Computed values

According to PBE+D3(BJ), a 2D sheet of InGaS$_2$ [P3m1] (1 layer) (remark: doubtful) has an EA of 4.20 eV.
According to PBEsol, the (001) face of KSbS$_2$ [C2/c] (8.9 Å film) has an EA of 3.44 eV.
At the HSE06 level, a sheet of Sb8Se6TeS5 shows an EA of 4.25 eV.
At the HSE06@PBE level, the (11-20) face of 2H-SiC [P6$_3$mc] (9.2 Å film, hydrogen-capped) shows an EA of 1.84 eV.
At the PBEsol level, the (11-20) face of alpha-NaFeO2-type KBiS$_2$ (8.2 Å film) shows an EA of 2.45 eV.
At the PBE level, the (10-10) face of MgZnSe$_2$ [P6$_3$mc] (10.8 Å film) shows an EA of 4.02 eV.
At the PBEsol level, the (11-20) face of CaZn$_2$Sb$_2$ [P-3m1] (6.6 Å film) shows an EA of 3.65 eV.
According to LDA, a 2D sheet of SnPtS$_2$Se$_2$ [P2/m] (1 layer) has an EA of 5.04 eV.
According to PBEsol, a sheet of AlB2N3 has an EA of 1.61 eV.
According to HSE06@PBE, the (11-20) face of PbCdS$_2$ [R-3m] (6.0 Å film) has an EA of 3.90 eV.
According to LDA, the (11-20) face of GaInPSb [R3m] (8.5 Å film) has an EA of 4.17 eV.
According to PBEsol, the (001) face of rutile GeO$_2$ (7.2 Å film) has an EA of 6.41 eV.
At the LDA level, the (11-20) face of MgZnO$_2$ [P3m1] (6.6 Å film) shows an EA of 4.07 eV.
At the PBEsol+D3(BJ) level, a 2D sheet of epsilon-GaSe (1 layer) shows an EA of 3.91 eV. As measured, GaSe (phase not stated) has an electron affinity of 3.35 eV.
According to r2SCAN, the (0001) face of K$_3$P [P6$_3$/mmc] (19.4 Å film) has an EA of 1.41 eV.
According to LDA, a 2D sheet of WMo$_3$S$_8$ [Pm] (2 layers) (remark: doubtful) has an EA of 4.39 eV.
At the PBEsol level, the (111) face of diamond-cubic Ge (16.6 Å film, hydrogen-capped) shows an EA of 4.28 eV.
According to r2SCAN, the (100) face of GaAl$_4$As$_5$ [I-4] (18.0 Å film) has an EA of 4.33 eV.
At the r2SCAN level, the (10-10) surface of wurtzite ZnO [P63mc] (11.2 Å film) shows an EA of 4.73 eV. In the lab, it shows an electron affinity of 4.6 eV ((10-10) face).
At the MS2 level, the (10-10) face of B4 MgO (14.3 Å film) shows an EA of 2.32 eV. When MgO (Fm-3m) is measured, the electron affinity is 1 eV.
At the PBEsol level, the (10-10) surface of Li2HfF6 [P-31m] (8.6 Å film) shows an EA of 1.13 eV.
At the PBE level, the (100) surface of TiO2-II [Pbcn] (6.9 Å film) shows an EA of 5.30 eV. In the lab, TiO2 (phase not stated) shows an electron affinity of 4.1 eV (from conduction band minimum versus vacuum).
At the PBE level, the (11-20) surface of Cs2O [R-3m] (4.2 Å film) shows an EA of 1.35 eV. In experiments on Cs2O (R-3m), the electron affinity is 0.6 eV.
At the PBE level, the (110) surface of Mg3ZnO4 [P4/mmm] (6.3 Å film) shows an EA of 1.99 eV.